ZrW₃O₈ [P4̄m2, tetragonal]
functional: PET-OMat-S (machine-learned potential)
remark: doubtful: it relaxed to a cell whose proportions differ from the given one's by over 8%
elastic constant C44: 22.76 GPa
Poisson's ratio (Hill average): 0.377
longitudinal speed of sound in a polycrystal: 5.487 km/s
transverse speed of sound in a polycrystal: 2.439 km/s
elastic Debye temperature: 340.1 K

LiAu₃ [I4/mmm, tetragonal], +1.5% biaxial strain in the (001) plane
functional: PBE
theoretical band gap: 0.00 eV

Ba2SrCaTi4O12 [I4/mmm], -2% biaxial strain in the (110) plane
functional: PBEsol
lattice constant a: 7.840 Å
lattice constant c: 7.676 Å
density: 5.534 g/cm³
mean distance to the nearest neighbour: 2.088 Å
shortest distance from Ca to its first shell of neighbours: 2.646 Å
longest distance from Ca to its first shell of neighbours: 2.950 Å

BaSrZr₂O₆ [P4/mmm, tetragonal], +1.5% biaxial strain in the (001) plane
functional: rVV10
theoretical smallest direct gap: 3.415 eV

Ga₂PSb [P4̄m2, tetragonal]
functional: r2SCAN
elastic constant C33: 111.1 GPa
elastic constant C44: 52.75 GPa
Poisson's ratio (Hill average): 0.239
Vickers hardness (empirical estimate): 6.513 GPa
longitudinal speed of sound in a polycrystal: 5.032 km/s
transverse speed of sound in a polycrystal: 2.946 km/s

TiPt₃SSe₇ [Pm, monoclinic], +2.4% uniaxial strain along [010], other dimensions held
functional: r2SCAN+D3(BJ)
mean distance to the nearest neighbour: 2.473 Å
shortest distance from Ti to its first shell of neighbours: 2.325 Å
longest distance from Ti to its first shell of neighbours: 2.726 Å

rock salt strontium telluride
functional: PBE
volume: 37.8 Å³/atom

Ge₂Al₂S₅ [P3̄m1, trigonal]
functional: RPBE
remark: doubtful
density of states within about 0.2 eV of the Fermi level: 0.032 states/eV per atom

rutile niobium dioxide, at 8 GPa
functional: revPBE
volume: 11.7 Å³/atom
measured: NbO2 (I41/a) at ambient pressure: volume = 11.72 Å³/atom (diffraction)

rutile (titania)
functional: r2SCAN
volume: 10.4 Å³/atom
measured: volume = 10.40 Å³/atom (diffraction)

GaAl2PAs2 [P3m1], +0.75% biaxial strain in the (0001) plane
functional: GFN1-xTB (tight binding)
volume: 22.3 Å³/atom

GeHfO₄ [Cmmm, orthorhombic], -2.4% uniaxial strain along [001], other dimensions held
functional: HSE06@PBE
theoretical smallest direct gap: 3.381 eV

HFeO₂ [Cmcm, orthorhombic], started as C2/m
functional: PBE
volume: 8.8 Å³/atom
measured: volume = 9.26 Å³/atom (diffraction)

SrPbAsI [Pmm2, orthorhombic]
functional: HSE06@PBE
theoretical band gap: 0.64 eV

TaRu₃ [Pm3̄m, cubic]
functional: PBE
density of states within about 0.2 eV of the Fermi level: 1.148 states/eV per atom
mean Fermi velocity: 4.701 10⁵ m/s
shear modulus (Hill average): 130.4 GPa
Young's modulus (Hill average): 338.2 GPa
elastic constant C11: 392.3 GPa
elastic constant C12: 220.5 GPa

Ge₃Si [P2/m, monoclinic]
functional: HSEsol
theoretical band gap: 0.43 eV